DFT results

Formula  Space group  System  Functional  Remark  Result  experiment
SrCdSi  P63/mmc, No. 194  -  optPBE-vdW  -  mean atomic volume 27.0 Å^3/atom  -
W2PtRu  Amm2, No. 38  -  r²SCAN+SOC  -  calculated band-gap energy 0.00 eV  -
KLiSe  P-6m2, No. 187  on the lattice of KLiS  DSH  -  calculated minimum direct band gap 4.425 eV  -
Heusler MgNi2Sb  -  -  WC  -  mean atomic volume 14.1 Å^3/atom  volume = 13.84 Å³/atom (diffraction)
Sr3MgIn2  P4/mmm  -  GGA-PBEsol  -  min. optical phonon freq. at Γ (imag. as negative) 55.34 cm⁻¹  -
K2SrCdBiSb  I212121, No. 24  on the lattice of K2CaCdBiSb  GGA-PBEsol  -  min. optical phonon freq. at Γ (imag. as negative) 44.17 cm⁻¹  -
Hf2Ta3NbC6  P-3m1, No. 164  -  HSE  doubtful: it includes the strain energy of another functional's geometry  formation energy from the elements -0.87 eV per atom  -
SrMgAu2  P4/mmm, No. 123  -  r²SCAN+SOC  -  mean atomic volume 22.3 Å^3/atom  -
MgAg2SnS4  I-42m, No. 121  -  GGA-PBEsol  -  average electron effective mass 0.11 m₀  -
LiBa2NS  P4/mmm, No. 123  -  DFT-LDA  -  average DOS within approximately ±0.2 eV of the Fermi level 0.193 states/eV per atom  -
TeSe3O  P1, No. 1  +2% biaxial strain in the (010) plane  HSE  -  a-axis length 4.589 Å; unit-cell edge length b 6.411 Å; c lattice constant 10.66 Å; density 4.200 g/cm³; mean nearest-neighbour (NN) spacing 2.160 Å  -
Ba2GaTaO6  Fm-3m, No. 225  -  GGA-PBEsol  -  static relative permittivity 27.4  -
SnPtS2Se2  C2/m, No. 12  -  rVV10  -  mean atomic volume 23.8 Å^3/atom  -
Ta2NbPd6Al3  Cmmm, No. 65  -  PET-OMAD-S (machine-learned potential)  -  Voigt–Reuss–Hill shear modulus 69.26 GPa; Young's modulus (Voigt–Reuss–Hill average) 184.5 GPa; ω_max(Γ) of the simulation cell 334.6 cm⁻¹; alloy formation enthalpy from the P4/mmm parent compounds NbPd2Al and TaPd2Al -1.404 meV per atom; ν (Hill average) 0.332; polycrystalline P-wave velocity 5.019 km/s  -
SrTe2  I4/mcm, No. 140  -  PET-OMAD-S (machine-learned potential)  -  mean atomic volume 33.3 Å^3/atom  -
KTlCl4  I41/a, No. 88  -  r²SCAN+rVV10  -  calculated band-gap energy 2.72 eV  -
Y3AuZn2  P4/mmm, No. 123  -  r²SCAN  -  phonon contribution to the basal-plane electrical resistivity at 300 K 40.08 μΩ·cm; phonon contribution to the c-axis resistivity at 300 K 60.74 μΩ·cm; electron-phonon coupling parameter 0.490; electron mean free path λ (300 K) 3.508 nm  -
In3SbS3  Cm, No. 8  -  GGA-PBEsol  without LO-TO splitting  highest-frequency Γ mode without LO–TO splitting 334 cm⁻¹  -
InSbO3  Pna21  -  MGGAC  -  calculated band-gap energy 2.96 eV  -
Au2SnSb  R-3m, No. 166  -1.5% biaxial strain in the (11-20) plane  r²SCAN+rVV10  -  calculated band-gap energy 0.00 eV  -
SrAg2SiSSe3  P1, No. 1  -  HSE  -  calculated band-gap energy 1.18 eV  -
Cd3HgS4  R3m  -  HSE  -  min. optical phonon freq. at Γ (imag. as negative) 27.27 cm⁻¹  -
sphalerite-type cadmium(II) selenide  -  -1% biaxial strain in the (110) plane  r²SCAN  without LO-TO splitting  highest-frequency Γ mode without LO–TO splitting 167 cm⁻¹  unstrained CdSe (zincblende, F-43m): zone-centre TO phonon = 169 cm⁻¹ (300 K)
Co3NiRu4  Im-3m  -  GGA-PBEsol  -  average DOS within approximately ±0.2 eV of the Fermi level 1.677 states/eV per atom; degree of spin polarisation around EF -51.65 %; largest atomic spin magnetic moment 1.312 μ_B  -